Calculated properties

Ga9Mo2Ti [Fmmm] / HSEsol / density of states within about 0.4 eV of the Fermi level 0.282 states/eV per atom
AuBaAs [P-6m2] / OFR2 / density of states within about 0.4 eV of the Fermi level 0.232 states/eV per atom
ordered Hf0.25Zr0.75VGe [I4mm] / DFT-PBEsol / density of states within about 0.4 eV of the Fermi level 0.490 states/eV per atom
WPt4 [I4/m] / DFT-PBEsol / density of states within about 0.4 eV of the Fermi level 0.818 states/eV per atom / shear modulus (Hill average) 125.6 GPa / Young's modulus (Hill average) 331.7 GPa / elastic constant C11 451.0 GPa / elastic constant C12 222.2 GPa / elastic constant C13 246.7 GPa
Fe4MgCaO6 [C2/m] / PBEsol+SOC / density of states within about 0.4 eV of the Fermi level 0.539 states/eV per atom / largest spin moment on one atom 3.603 μB / largest orbital moment on one atom, in size 0.069 μB
rock-salt CrN [Fm-3m] / DFT (LDA) / density of states within about 0.4 eV of the Fermi level 1.075 states/eV per atom / spin polarisation near the Fermi level 28.12 % / largest spin moment on one atom 1.265 μB [observed: ordered moment 2.4 μB (for Cr, in the orthorhombic phase below the Néel point, by neutron diffraction)]
W2V2Ge3Si5 [P4mm] / r²SCAN+rVV10 / density of states within about 0.4 eV of the Fermi level 0.305 states/eV per atom
Cd3In3Bi3SeS2 [Cm] / DFT (LDA) / density of states within about 0.4 eV of the Fermi level 0.096 states/eV per atom